Calculated properties

Crystal, Symmetry, System, Method, Remark, Result, measured
ZnCaO2, "R3m, #160", R3m order with 38% unlike pairs, DFT-PBEsol, -, maximum phonon frequency at Γ (simulation cell) 572.2 cm^-1; energy relative to the R-3m ordering with 25% unlike pairs -6.028 meV/atom, -
WS2, -, sheet, GFN1-xTB (tight binding), -, maximum phonon frequency at Γ (simulation cell) 441.9 cm^-1, -
copper(II) fluoride (CuF2), "Pbca, #61", -, r2SCAN+rVV10, not the ground state, maximum phonon frequency at Γ (simulation cell) 522.6 cm^-1; maximum local spin moment 0.781 μ_B, "CuF2 (P21/c): ordered moment = 0.75 μB (for Cu, at 1.9 K, by neutron diffraction, on a powder)"
PbSiGe2, "F-43m, #216", -, PET-OMAD-S (machine-learned potential), -, maximum phonon frequency at Γ (simulation cell) 341.0 cm^-1; total-energy difference E − E(ordered P-4m2) 24.67 meV/atom, -
MoHfGe2, "Immm, #71", -, MACE-MPA-0 (machine-learned potential), -, maximum phonon frequency at Γ (simulation cell) 228.7 cm^-1, -
Ga3La, "Pm-3m, #221", -, DFT-PBEsol, -, maximum phonon frequency at Γ (simulation cell) 179.9 cm^-1; Voigt-Reuss-Hill Poisson ratio ν_VRH 0.277; polycrystalline longitudinal sound velocity 4.121 km/s; aggregate shear-wave velocity V_S 2.288 km/s; elastic Debye temperature θ_D 274.1 K, -
SnSr6GeO2, "Pmma, #51", Pmma order with 67% unlike pairs, SevenNet-l3i5 (machine-learned potential), -, maximum phonon frequency at Γ (simulation cell) 269.2 cm^-1; total-energy difference E − E(ordered Imm2) 0.873 meV/atom, -
aluminum (Al), "I4/mmm, #139", -, CHGNet 0.3.0 (machine-learned potential), -, maximum phonon frequency at Γ (simulation cell) 328.6 cm^-1, -
tantalum (Ta), "I4/mmm, #139", -, EAM (force field), -, maximum phonon frequency at Γ (simulation cell) 124.0 cm^-1, -
SnCs4TeS3, "Imm2, #44", Cm order with 33% unlike pairs, MACE-MPA-0 (machine-learned potential), doubtful: it relaxed to a cell whose proportions differ from the given one's by over 8%, maximum phonon frequency at Γ (simulation cell) 311.4 cm^-1; total-energy difference E − E(ordered R3m) -0.490 meV/atom, -
BaLi2SnSe4, P-421m, -, PET-OMat-S (machine-learned potential), -, maximum phonon frequency at Γ (simulation cell) 355.0 cm^-1; total-energy difference E − E(ordered I-42m) 246.2 meV/atom, -
MgMnTe2, P-4m2, +2.4% uniaxial strain along [001], MACE-MPA-0+D3(BJ) (machine-learned potential), -, "maximum phonon frequency at Γ (simulation cell) 254.9 cm^-1; strain energy 1.106 meV/atom; σ (uniaxial, tension positive) 0.494 GPa", -
ZnCoTe2, "P-4m2, #115", -1.5% biaxial strain in the (001) plane, CHGNet 0.3.0+D3(BJ) (machine-learned potential), -, "maximum phonon frequency at Γ (simulation cell) 227.7 cm^-1; strain energy 0.952 meV/atom; average in-plane normal stress (+ tensile, − compressive) -0.463 GPa", -
zinc-blende sodium chloride, -, -, DFT-PBE, -, maximum phonon frequency at Γ (simulation cell) 190.3 cm^-1; E − E_rocksalt 67.75 meV/atom, -
tin monoxide (SnO), "Fm-3m, #225", -, SevenNet-0 (machine-learned potential), -, maximum phonon frequency at Γ (simulation cell) 274.4 cm^-1, -
MgO, P4/mmm, -, DFT (LDA), -, maximum phonon frequency at Γ (simulation cell) 679.6 cm^-1, -
AuMn, "Pm-3m, #221", on the lattice of MnZn, SevenNet-0 (machine-learned potential), -, maximum phonon frequency at Γ (simulation cell) 243.4 cm^-1, -
ordered PbS0.25Se0.75, "I4/mmm, #139", -, PET-MAD-S 1.6 (machine-learned potential), -, maximum phonon frequency at Γ (simulation cell) 188.6 cm^-1; total-energy difference E − E(ordered P4/mmm) 0.360 meV/atom, -
NbHfN2, "C2, #5", -, PET-MAD-S 1.6 (machine-learned potential), -, maximum phonon frequency at Γ (simulation cell) 581.5 cm^-1; total-energy difference E − E(ordered C2/m) 22.74 meV/atom, -
ordered PbTe0.5Se0.5, "Pmc21, #26", -, rVV10, -, maximum phonon frequency at Γ (simulation cell) 130.0 cm^-1, -
MoCrO6, "P4/n, #85", -, DFT-r2SCAN, doubtful: it relaxed to a cell whose proportions differ from the given one's by over 8%, maximum phonon frequency at Γ (simulation cell) 1056 cm^-1, -
indium (In), "R-3m, #166", -, DFT-PBE, -, maximum phonon frequency at Γ (simulation cell) 126.4 cm^-1, -
SnReO5, Amm2, -, PET-OMat-S (machine-learned potential), -, maximum phonon frequency at Γ (simulation cell) 825.5 cm^-1, -
titanium orthosilicate (TiSiO4), "F-43m, #216", -, MACE-MPA-0 (machine-learned potential), -, maximum phonon frequency at Γ (simulation cell) 1088 cm^-1, -
alpha-bismuth, -, -, PW91, -, maximum phonon frequency at Γ (simulation cell) 100.2 cm^-1, -
MoTaHfC3, "C2/c, #15", -, PET-MAD-S 1.6 (machine-learned potential), -, maximum phonon frequency at Γ (simulation cell) 689.8 cm^-1; total-energy difference E − E(ordered Imm2) 0.622 meV/atom, -
selenium dioxide (SeO2), "P41212, #92", -, DFT-PBE, -, maximum phonon frequency at Γ (simulation cell) 822.1 cm^-1, -
Hf2N2O, "Cmc21, #36", on the lattice of Ti2N2O, DFT-PBE, -, maximum phonon frequency at Γ (simulation cell) 844.3 cm^-1, -
CdO, -, "sheet, -2.4% biaxial strain in its plane", SevenNet-l3i5 (machine-learned potential), -, maximum phonon frequency at Γ (simulation cell) 489.8 cm^-1; strain energy 10.34 meV/atom; average in-plane stress (tensile positive) -1.443 N/m, -
gallium niobate (GaNbO4), "Cmmm, #65", -, DFT-PBEsol, -, maximum phonon frequency at Γ (simulation cell) 797.3 cm^-1; directionally averaged hole effective mass (harmonic mean) 1.737 m₀, -
NbPb2AlO6, "I4mm, #107", Amm2 order with 100% unlike pairs, SevenNet-0+D3(BJ) (machine-learned potential), -, maximum phonon frequency at Γ (simulation cell) 803.5 cm^-1; total-energy difference E − E(ordered Pmm2) -13.21 meV/atom, -
GeRuSe4, "Cmmm, #65", -, MACE-MPA-0 (machine-learned potential), -, maximum phonon frequency at Γ (simulation cell) 190.3 cm^-1, -